First-principles data

SrBiO2I (space group Cmcm) by r2SCANh → atomic volume 23.2 Å^3/atom; vs expt.: volume 22.80 Å³/atom (diffraction)
TiTc2O6 (space group C2/m) by r²SCAN → total magnetic moment per atom 0.00 Bohr magnetons per atom
LiMn2F6 (space group P4_2/mnm) by PBE → max. atomic moment 3.72 μB, saturation magnetization 0.98 T, magnitude of the spin polarisation of the Fermi-level density of states 100 %, E(lowest non-FM order) − E(FM) 4 meV per magnetic atom
BeB2O4 (space group Iba2) by r2SCAN+rVV10 → G 30 GPa, E-modulus 76 GPa
NaVTcO5 (space group C2/c) by r²SCAN → crystallographic density Dx 4.11 g/cc, signed distance to the hull of all other phases (positive above) 5 meV per atom, energy of cohesion 5.46 eV/atom
NaAlS2 (space group Pna2_1) by HSE06 → calculated Eg 4.87 eV
RbMoI6 (space group P2_1/m) by r2SCAN+rVV10 → atomic volume 42.4 Å^3/atom
LiCeNi4As4 (space group Pmma) by r²SCAN → max. atomic moment 0.77 μB, saturation magnetization 0.00 T, magnitude of the spin polarisation of the Fermi-level density of states 0.0 %, E(lowest non-FM order) − E(FM) -10 meV per magnetic atom
Cs2TlI3 (space group P-3m1) by PBE → calculated minimum direct band gap 3.29 eV
CaGe2F6 (space group P4_2/m) by PBE → atomic volume 25.9 Å^3/atom
NiPtAl3 (space group P3m1) by r²SCAN → total magnetic moment per atom 0.00 Bohr magnetons per atom
SrBeSbH (space group P3m1) by r²SCAN → crystallographic density Dx 4.75 g/cc, energy of cohesion 3.35 eV/atom